Computed values

ordered Mg0.5Cd0.25Hg0.25Te (Amm2), neutral Li interstitial defect, periodic cell with 32 atoms by HSE06 hybrid DFT => calculated largest spacing between adjacent energy levels near the Fermi level 1.495 eV, calculated ε(lowest unoccupied) − ε(highest occupied) 0.000 eV
Mn3Nb6O11 (P-3m1), neutral O monovacancy (next to 2 Mn and 2 Nb), periodic cell with 40 atoms by GW (G0W0@r²SCAN) (remark: not the ground state) => calculated largest spacing between adjacent energy levels near the Fermi level 0.757 eV, calculated ε(lowest unoccupied) − ε(highest occupied) 0.757 eV
Ag2RaSe4Sn (I222), neutral Ra monovacancy, periodic cell with 32 atoms by HSE06 hybrid DFT => calculated largest spacing between adjacent energy levels near the Fermi level 1.080 eV, calculated ε(lowest unoccupied) − ε(highest occupied) 0.000 eV
orthorhombic LaO3Y by DD-PBE0 => calculated largest spacing between adjacent energy levels near the Fermi level 6.913 eV, calculated ε(lowest unoccupied) − ε(highest occupied) 6.913 eV
F3KOTe (P21), Sb incorporated on the Te sublattice, 1 out of 4 by TASK => calculated largest spacing between adjacent energy levels near the Fermi level 2.995 eV, calculated ε(lowest unoccupied) − ε(highest occupied) 1.789 eV
F6HfMn (R-3), Nb incorporated on the Hf sublattice, 1 out of 4 by GGA-PBEsol => calculated largest spacing between adjacent energy levels near the Fermi level 1.611 eV, calculated ε(lowest unoccupied) − ε(highest occupied) 0.119 eV
HgZn7S8 (P3m1) by LC-ωPBE => calculated largest spacing between adjacent energy levels near the Fermi level 7.263 eV, calculated ε(lowest unoccupied) − ε(highest occupied) 7.263 eV
hexagonal GdInO3, Mn incorporated on the In sublattice, 1 out of 6 by DD-RSH-CAM => calculated largest spacing between adjacent energy levels near the Fermi level 4.331 eV, calculated ε(lowest unoccupied) − ε(highest occupied) 4.331 eV, M_tot per cell 46 μ_B, largest single-site spin moment (m_max) 6.989 μ_B
F3O2Re (P21/c) by DFT-LDA => calculated largest spacing between adjacent energy levels near the Fermi level 3.529 eV, calculated ε(lowest unoccupied) − ε(highest occupied) 3.529 eV
chalcopyrite As2SiZn by r2SCAN meta-GGA => calculated largest spacing between adjacent energy levels near the Fermi level 1.426 eV, calculated ε(lowest unoccupied) − ε(highest occupied) 1.426 eV; vs experiment: band gap = 1.7 eV (chalcopyrite, 298 K)
Se10Sn4Ti (P-3m1), neutral Se monovacancy (site 5 of 5), periodic cell with 45 atoms by r²SCAN+rVV10 => calculated largest spacing between adjacent energy levels near the Fermi level 0.335 eV, calculated ε(lowest unoccupied) − ε(highest occupied) 0.335 eV
F3SeSr3 (R-3), neutral F monovacancy, periodic cell with 28 atoms by DD-RSH-CAM => calculated largest spacing between adjacent energy levels near the Fermi level 1.961 eV, calculated ε(lowest unoccupied) − ε(highest occupied) 1.565 eV, M_tot per cell 1 μ_B, largest single-site spin moment (m_max) 0.021 μ_B
ordered Mg0.5Cd1.5SnO4 (Imm2), In incorporated on the Sn sublattice, 1 out of 4 by GGA-PBEsol => calculated largest spacing between adjacent energy levels near the Fermi level 0.722 eV, calculated ε(lowest unoccupied) − ε(highest occupied) 0.000 eV
ordered SiS1.5Se0.5 (Cm) by GW (G0W0@r²SCAN) => calculated largest spacing between adjacent energy levels near the Fermi level 4.700 eV, calculated ε(lowest unoccupied) − ε(highest occupied) 4.700 eV
BrCl2Rb (R-3m), neutral Cl monovacancy, periodic cell with 48 atoms by DD-r²SCANH => calculated largest spacing between adjacent energy levels near the Fermi level 4.055 eV, calculated ε(lowest unoccupied) − ε(highest occupied) 4.055 eV, M_tot per cell 1 μ_B, largest single-site spin moment (m_max) 0.447 μ_B
Cl3Fe (P1) by DD-r²SCANH => calculated largest spacing between adjacent energy levels near the Fermi level 3.999 eV, calculated ε(lowest unoccupied) − ε(highest occupied) 3.999 eV, largest single-site spin moment (m_max) 4.040 μ_B; vs experiment: Cl3Fe (R-3): ordered moment = 4.3 μB (for Fe, 4.2 K, neutron diffraction)
Al11O18Rh (P-1), well-separated dopants by HSE06 hybrid DFT => calculated largest spacing between adjacent energy levels near the Fermi level 4.579 eV, calculated ε(lowest unoccupied) − ε(highest occupied) 4.579 eV, energy change ΔE on forming the pair from isolated defects -0.052 eV
Sn12GeSiO16 (P3m1), neutral Sn vacancy (site 1 of 4), 30-atom cell by mBEEF => calculated largest spacing between adjacent energy levels near the Fermi level 1.703 eV, calculated ε(lowest unoccupied) − ε(highest occupied) 0.000 eV
CaF6Rb2Zn (Fm-3m), Br incorporated on the F sublattice, 1 out of 24 by HSE06 hybrid DFT => calculated largest spacing between adjacent energy levels near the Fermi level 6.878 eV, calculated ε(lowest unoccupied) − ε(highest occupied) 6.878 eV
BeAg2SiSe4 (I-4) by DD-r²SCANH => calculated largest spacing between adjacent energy levels near the Fermi level 2.776 eV, calculated ε(lowest unoccupied) − ε(highest occupied) 2.776 eV
AsLiO4Rb2 (Cmc21) by HSE06 hybrid DFT => calculated largest spacing between adjacent energy levels near the Fermi level 5.608 eV, calculated ε(lowest unoccupied) − ε(highest occupied) 5.608 eV
FeLa2LiO6 (R-3) by PBE0-1/3 (remark: not the ground state) => calculated largest spacing between adjacent energy levels near the Fermi level 3.903 eV, calculated ε(lowest unoccupied) − ε(highest occupied) 3.903 eV, largest single-site spin moment (m_max) 2.849 μ_B
BrCsI2 (Pnma), neutral Br monovacancy, periodic cell with 32 atoms by HSE06 hybrid DFT => calculated largest spacing between adjacent energy levels near the Fermi level 1.644 eV, calculated ε(lowest unoccupied) − ε(highest occupied) 1.644 eV, M_tot per cell 1 μ_B, largest single-site spin moment (m_max) 0.399 μ_B
K2Li2Te4Zr (C222) by HISS => calculated largest spacing between adjacent energy levels near the Fermi level 2.511 eV, calculated ε(lowest unoccupied) − ε(highest occupied) 2.511 eV
AlIn2P3 (C222), neutral interstitial Al, periodic cell with 24 atoms by HSE06 hybrid DFT => calculated largest spacing between adjacent energy levels near the Fermi level 0.506 eV, calculated ε(lowest unoccupied) − ε(highest occupied) 0.000 eV
ordered Sc0.625In0.375N (Fmm2) by r²SCAN+D3(BJ)-ATM => calculated largest spacing between adjacent energy levels near the Fermi level 1.798 eV, calculated ε(lowest unoccupied) − ε(highest occupied) 1.798 eV
S3Sc2 (R-3), Ti incorporated on the Sc sublattice (site 1 of 3), 1 out of 12 by HSE06 hybrid DFT => calculated largest spacing between adjacent energy levels near the Fermi level 1.852 eV, calculated ε(lowest unoccupied) − ε(highest occupied) 1.852 eV, M_tot per cell 1 μ_B, largest single-site spin moment (m_max) 0.785 μ_B; vs experiment: undoped S3Sc2 (Fddd): band gap = 2.53 eV (powder, diffuse reflection spectroscopy)
BaGaS4Sb (P21/m) by HSE06 hybrid DFT => calculated largest spacing between adjacent energy levels near the Fermi level 2.902 eV, calculated ε(lowest unoccupied) − ε(highest occupied) 2.902 eV
As2Ba2Ge (P21/c), S incorporated on the As sublattice (site 2 of 2), 1 out of 16 by BEEF-vdW => calculated largest spacing between adjacent energy levels near the Fermi level 0.511 eV, calculated ε(lowest unoccupied) − ε(highest occupied) 0.000 eV
CuFSrTe (P4/nmm) by PBEsol+U+D3(BJ) => calculated largest spacing between adjacent energy levels near the Fermi level 1.854 eV, calculated ε(lowest unoccupied) − ε(highest occupied) 1.854 eV
Ti3SnO8 (P2), As substituting for O (site 2 of 4), 1 in 16 by r²SCAN+rVV10 => calculated largest spacing between adjacent energy levels near the Fermi level 1.084 eV, calculated ε(lowest unoccupied) − ε(highest occupied) 0.000 eV
Ba4OBr6 (P63mc) by DD-r²SCANH => calculated largest spacing between adjacent energy levels near the Fermi level 7.135 eV, calculated ε(lowest unoccupied) − ε(highest occupied) 7.135 eV